1. antifluorite Rb2Se [Fm-3m, no. 225], +0.8% biaxial strain parallel to (110): PBE+D3(BJ) strain energy per atom 0.424 meV/atom, avg. in-plane stress (+ = tension) 0.196 GPa
2. SrReSbBi [I4/mmm, no. 139]: MACE-MPA-0 (machine-learned potential) (remark: doubtful: it relaxed to a cell whose proportions differ from the given one's by over 8%) minimum optical phonon frequency ω_min at the Γ point (imaginary modes negative) -100.5 cm^-1
3. ordered WS0.5Se1.5 [P-3m1, no. 164], P-3m1 configuration, 5% heteroatomic pairs: rev-vdW-DF2 V/N 19.9 Å3/atom
4. Co3Y [R-3m, no. 166], -0.8% biaxial strain parallel to (0001): PET-OMat-S (machine-learned potential) strain energy per atom 1.081 meV/atom, avg. in-plane stress (+ = tension) -1.557 GPa
5. Ge5C3 [P-43m, no. 215]: MACE-MPA-0 (machine-learned potential) empirically predicted hardness H_V 9.070 GPa, v_L (polycrystal) 6.737 km/s, speed of sound (shear waves, polycrystal) 3.252 km/s, elastic Debye temperature θ_D 445.4 K
6. PtNbS2Se2 [P2/m, no. 10]: PBE+D3(BJ) V/N 20.4 Å3/atom
7. Co4Na4PAs3 [Pmm2, no. 25]: r2SCAN+rVV10 N(E) within ~0.4 eV of E_F 0.629 states/eV per atom
8. ordered Sn0.3Si0.7 [R3m, no. 160], -0.8% biaxial strain parallel to (0001): r2SCAN+rVV10 strain energy per atom 1.678 meV/atom, avg. in-plane stress (+ = tension) -1.416 GPa
9. Ag5LiF6 [P-3m1]: SevenNet-0 (machine-learned potential) V/N 14.1 Å3/atom
10. VTi3O8 [Cm, no. 8]: MACE-MPA-0 (machine-learned potential) bulk modulus 153 GPa
11. Ba2BiTaO6 [P4/mmm]: r2SCAN lattice constant a 4.290 Å, cell parameter along the c axis 8.629 Å, mass per unit volume 7.955 g/cc, average nearest-neighbor distance 2.255 Å
12. PdK2C2 [P-3m1, no. 164]: revPBE calculated E_g (direct) 1.460 eV; vs measured: smallest direct gap = 2.55 eV (powder, diffuse reflectance)